crystal; space group; system; theory; remark; result; lab value
Mo5B6; Cmmm; +3% biaxial strain in the (001) plane; MACE-MPA-0 (machine-learned potential); -; V/N 10.3 A^3/atom; -
monoclinic GeSi3O8; P2/m; -1% biaxial strain parallel to (001); GGA-PBE; -; "lattice parameter a 4.248 Å; unit-cell parameter b 2.719 Å; c lattice constant 8.689 Å; theoretical density 4.713 g/cm3; mean nearest-neighbour (NN) spacing 1.795 Å; distance from silicon to the closest atom in its first coordination shell 1.772 Å"; -
SnSi2Ge3; P3m1; -; WC; -; electronic density of states near the Fermi level (within about 0.2 eV) 0.052 states/eV per atom; -
monoclinic Ni2Te3O8; C2/c; -; PBE+U; -; V/N 14.7 A^3/atom; -
MnCu2; Pnma; -; LDA; -; "electronic density of states near the Fermi level (within about 0.4 eV) 0.725 states/eV per atom; maximum local spin moment 3.062 μ_B"; -
hexagonal molybdenum mononitride (MoN); P63/mmc; +0.8% biaxial strain parallel to (0001); GGA-PBEsol; -; V/N 9.9 A^3/atom; unstrained MoN (P63mc): volume 10.01 Å³/atom (diffraction)
rhombohedral Au2InSnSb2; R3m; ε_[0001] = +1.5%, uniaxial; GGA-PBE; -; "electronic density of states near the Fermi level (within about 0.2 eV) 0.458 states/eV per atom; total energy per atom referenced to zero strain 0.280 meV per atom; applied uniaxial stress (σ > 0 for tension) 0.098 GPa"; -
orthorhombic GePb2O6; C222; -; r²SCAN; doubtful: it includes the strain energy of another functional's geometry; formation energy from the elements -0.89 eV atom⁻¹; -